[revPBE+D3] alpha-quartz GeO2 (P3121): lattice parameter a = 4.974 Å, cell parameter along the c axis = 5.727 Å; vs experiment: a = 4.987, c = 5.652 Å (α-quartz type, 299 K)
[r²SCAN+D3] Sn2Co3S2 (R-3m, No. 166): lattice parameter a = 5.326 Å, cell parameter along the c axis = 12.943 Å; vs experiment: a = 5.368 Å (rhombohedral)
[SCAN] NbCsB2O6 (Pmn2_1, No. 31): lattice parameter a = 7.558 Å, unit cell dimension b = 3.992 Å, cell parameter along the c axis = 9.706 Å; vs experiment: a = 7.527, b = 3.988, c = 9.717 Å (diffraction, on the paper's own axes)
[r²SCAN+rVV10] beta-MoMgO4: lattice parameter a = 10.253 Å, unit cell dimension b = 9.233 Å, cell parameter along the c axis = 7.027 Å, β = 107.36 °